DFT results

cubic perovskite PbMoO3 (space group Pm-3m) was studied in PW91, where its mean atomic volume equals 13 Å^3/atom.
Within PBEsol, Zn3S2Se (space group P3m1) is found to have a lowest optical phonon frequency at Γ (imaginary shown as negative) of 52.77 cm⁻¹.
Within revPBE, Na2In2GeS6 (space group Cc) (uniaxially strained by +2.25% along [100]) is found to have an electron effective mass of 0.30 m₀.
B1 indium nitride (uniaxially strained by +1.6% along [001]) was studied in MACE-MPA-0 (machine-learned potential) (remark: without LO-TO splitting), where its highest Γ-point phonon frequency equals 232 cm⁻¹. Measurements on InN (F-43m) find a highest zone-centre phonon of 457 cm⁻¹ (film, Raman scattering).
In2Ga3AlP6 (space group Cm) was studied in PBE0@PBE, where its theoretical direct band gap equals 2.695 eV.
Within PBEsol, Ir2NiGe2Si (space group P3m1) (in the Co2NiGe2Si lattice) is found to have a theoretical electronic band gap of 0.0 eV.
Sn3As4 (space group P6_3/m) was studied in PBEsol, where its mean atomic volume equals 32 Å^3/atom.
fluorite-type CoSi2 (space group Fm-3m) was studied in PBE, where its mean atomic volume equals 13 Å^3/atom. In the lab, CoSi2 (Fm-3m) shows a volume of 12.87 Å³/atom (diffraction).